DFT results

intermetallic TaNb2WCo8 (space group R3m) (ferromagnetic) was studied in PBE, where its volume equals 12.5 Å³ per atom.

Hg4SeTe3 (space group R3m) (-1.5% biaxial strain in the (0001) plane) was studied in MACE-MPA-0 (machine-learned potential), where its volume equals 34.9 Å³ per atom.

ordered Hf1.5Zr0.5N (space group Amm2) (+2.4% uniaxial strain parallel to [001]) was studied in PET-MAD-S 1.6 (machine-learned potential), where its volume equals 15.7 Å³ per atom.

zincblende HgTe was studied in PW91, where its volume equals 36.6 Å³ per atom. In the lab, HgTe (F-43m) shows a volume of 33.50 Å³/atom (diffraction).

Within PET-MAD-S 1.6 (machine-learned potential), GeSi2N4 (space group Pm) is found to have a volume of 11.0 Å³ per atom.

ordered Cd0.5Hg0.5Se0.5Te0.5 (space group R3m) (1 GPa) was studied in CHGNet 0.3.0 (machine-learned potential), where its volume equals 32.2 Å³ per atom.

ordered HgS0.5Se0.5 (space group P3m1) (+0.5% uniaxial strain parallel to [0001]) was studied in PBE, where its volume equals 28.9 Å³ per atom.

Within PBE+D3(BJ), GaB7N4P4 (space group Pmm2) (1 GPa) is found to have a volume of 12.1 Å³ per atom.